A two-dimensional structure of monoclinic NiV2Se6 in C2/m (1 layer) was studied in SG4, where its electronic DOS in a window of about ±0.2 eV centered on the Fermi energy equals 0.319 states/eV per atom. monoclinic ZnCdSiF8 in Cm was studied in DFT (LDA) (remark: doubtful: it includes the strain energy of another functional's geometry), where its energy of mixing ΔE_mix (reference states: Zn2SiF8 and Cd2SiF8, both in space group C2/m) equals 8.810 meV/atom. Neutral antisite Ti on the Hf sublattice (Ti_Hf) (site 1 of 2) in trigonal Hf2TiSnS8 in P3m1 (36-atom cell) was studied in rVV10, where its theoretical maximum gap around the Fermi energy equals 0.511 eV and its theoretical highest occupied to lowest unoccupied eigenvalue gap equals 0.511 eV. A thin (001)-oriented layer of FeCoNi (about 11 Å thick (on the ordered crystal's own axes), with Al for the outermost Fe) was studied in hybrid DFT (HSE06), where its work function Φ equals 4.01 eV. Within DFT-PBEsol, the (010) surface of WAs2 in C2/m (4.9 Å film) is found to have a surface energy σ of 1.64 J m⁻². Within AM05, the (110) face of monoclinic Ca2Ta2O7 in C2/m (10.9 Å film) is found to have an EA of 1.94 eV. Within hybrid DFT (HSE06), orthorhombic RbAuCdS2 in Pcca is found to have a lattice parameter along the a axis of 13.93 Å, a unit-cell edge length b of 5.789 Å and a length of lattice vector c of 7.098 Å. Measurements on it find a = 13.93, b = 5.757, c = 6.742 Å (diffraction, on the paper's own axes). Within HISS, the (111) surface of Ti6In2O in Fm-3m (14.3 Å film) is found to have a theoretical Eg of 0.00 eV. Within vdW-DF2, a (110) film of MnPd4Cu4 (about 11 Å thick (on the ordered crystal's own axes), with Au for the outermost Cu) is found to have a work function Φ of 5.40 eV. Within HSEsol+SOC, the (100) face of tetragonal Cu2HgSiS4 in I-42m (13.5 Å film) is found to have an EA of 6.24 eV. Within mBEEF, rhombohedral Sr3TaNbO8 in R3m is found to have an average volume per atom of 16.1 A^3/atom. Within OFR2, tetragonal ZrInAl2 in I-4m2 (remark: doubtful: it includes the strain energy of another functional's geometry) is found to have an enthalpy of formation of -0.39 eV atom⁻¹.